Calculated properties

TaHf2Se6 (space group C2/m), nanosheet, thickness of 2 layers by rVV10 => energy of cleavage 0.40 J m-2
NbCo2Al3 (space group P4/mmm), (110) surface, 8.0 Å film by DFT (LDA) => workfunction 4.76 eV
B5P2AsSb2 (space group C2), (100) face, 11.5-Å-thick slab by DFT (r2SCAN) => IP 4.90 eV
VCaGe3 (space group P63/mmc), (10-10) face, 5.3-Å-thick slab by DFT (r2SCAN) => workfunction 4.09 eV
ZrTeS4 (space group P2/m) by r²SCAN+D3(BJ) => calculated direct gap E_g,dir 1.242 eV
Ni2CuAl3 (space group P4/mmm), (110) surface, 4.1 Å film by hybrid DFT (HSE06) => calculated band gap 0.00 eV
ThSrNa2Te4 (space group P2/m), Sb on the Te site (next to 3 Na, 1 Sr and 2 Th), substitution level 1/16 by r²SCAN+D3(BJ)-ATM => net spin magnetic moment per cell 1 μB, largest local magnetic moment (spin contribution) 0.460 μB
alpha-silver gallium oxide, B on the Ga site, substitution level 1/7 by optB88-vdW => calculated largest E_g near the Fermi energy 0.616 eV, calculated E_gap (HOMO-LUMO) 0.616 eV; vs experiment: undoped AgGaO2 (R-3m): optical gap 2.4 eV (powder, optical onset)
tetragonal silver indium sulfide, Cu on the Ag site, substitution level 1/8 by vdW-DF3-opt2 (remark: doubtful: it includes the strain energy of another functional's geometry) => ΔE_sub -0.20 eV
YPd6Cu6 (space group C2/m), Au substituting for Pd (site 3 of 3), 1 in 12 by DFT (r2SCAN) => electronic density of states near the Fermi level (within about 0.4 eV) 0.318 states/eV per atom
ZrNaRb2OF5 (space group I4mm), (100) face, 12.3-Å-thick slab by hybrid DFT (HSE06) => IP 7.30 eV
PdPbCs2Cl6 (space group Fm-3m) by HISS (remark: doubtful: the cells may be in different spin or electronic states, so their differences needn't come from the stated change) => electronic density of states near the Fermi level (within about 0.4 eV) 0.330 states/eV per atom
NiCo3 (space group Pmmn), (100) face, 11.9-Å-thick slab by DFT-PBEsol => electronic density of states near the Fermi level (within about 0.2 eV) 0.841 states/eV per atom, spin polarization near E_F -62.16 %, largest local magnetic moment (spin contribution) 1.777 μB
BeNaP (space group P4/nmm), (100) face, 11.2-Å-thick slab by vdW-DF3-opt1 => IP 3.80 eV
USeO5 (space group P21/m), nanosheet, 1L nanosheet by r²SCAN+D3(BJ) => mean NN distance 1.726 Å, distance between the outermost atomic planes 3.217 Å, a 4.306 Å, b lattice parameter 9.526 Å
Al4Ga4NP7 (space group Cm), neutral vacant P site (site 3 of 7), 32-atom host supercell by hybrid DFT (HSE06) (remark: doubtful) => calculated largest E_g near the Fermi energy 0.793 eV, net spin magnetic moment per cell 0.000 μB, largest local magnetic moment (spin contribution) 0.000 μB
Mo6W3NbTa2 (space group Immm), (001) face, 20.1-Å-thick slab by hybrid DFT (HSE06) => electronic density of states near the Fermi level (within about 0.2 eV) 0.447 states/eV per atom
Al5Mo (space group P6322) by PBEsol+DMFT => largest local d moment surviving at long times in the paramagnet 0.057 μB, largest instantaneous d-shell magnetic moment 1.727 μB
ScBi2SbSe6, P substituting for Se (site 2 of 6) in a sheet, 1 in 24 by DFT-PBEsol (remark: doubtful) => workfunction 5.80 eV
NbZrCN (space group Pmm2), neutral vacant Nb site (next to 4 C and 2 N), 32-atom host supercell by optB88-vdW => electronic density of states near the Fermi level (within about 0.4 eV) 0.309 states/eV per atom
AuVNb2 (space group P4/mmm), (110) face, 11.4-Å-thick slab by DFT-PBEsol => calculated band gap 0.00 eV
AlCuLaSi2 (space group I-4m2) by DFT (LDA) => calculated band gap 0.00 eV
TaBa2RbO5 (space group Immm) by hybrid DFT (HSE06) => calculated direct gap E_g,dir 4.860 eV
SnInAl2Cu2Sc2 (space group Cmmm) by OFR2 (remark: doubtful: it includes the strain energy of another functional's geometry) => excess enthalpy over a mechanical mixture of Pmmm ScCuAlSn and Pmmm ScCuAlIn -4.873 meV atom⁻¹
VNiGa (space group I4mm) by DFT (r2SCAN) => electronic density of states near the Fermi level (within about 0.2 eV) 0.659 states/eV per atom, average Fermi velocity 2.883 10⁵ m/s
Zr3NbFe4P4 (space group Pm) by mBEEF => electronic density of states near the Fermi level (within about 0.4 eV) 0.591 states/eV per atom, excess enthalpy over a mechanical mixture of Pnma ZrFeP and Pnma NbFeP 3.671 meV atom⁻¹
CaSb2F12 (space group C2), nanosheet, thickness of 2 layers by r²SCAN+D3(BJ) => IP 11.23 eV
VTeI (space group P21/m) by PET-OMat-S+D3(BJ) (machine-learned potential) => atomic volume 27.2 Å³/atom
KTaO3 (space group Pm-3m), Zn substituting for Ta, 1 in 8 by DFT-PBEsol => ΔE_sub 11.10 eV
potassium tetrachloroferrate(III) (space group P21/c), (001) face, 9.7-Å-thick slab by r²SCAN+rVV10 => IP 7.67 eV
Sc6P2As3Sb (space group C2/m) by hybrid DFT (HSE06) => electronic density of states near the Fermi level (within about 0.4 eV) 0.098 states/eV per atom
BiY2Te (space group R-3m), (11-20) face, 8.7-Å-thick slab by AM05 (remark: doubtful: it includes the strain energy of another functional's geometry) => γ_surf 0.89 J m-2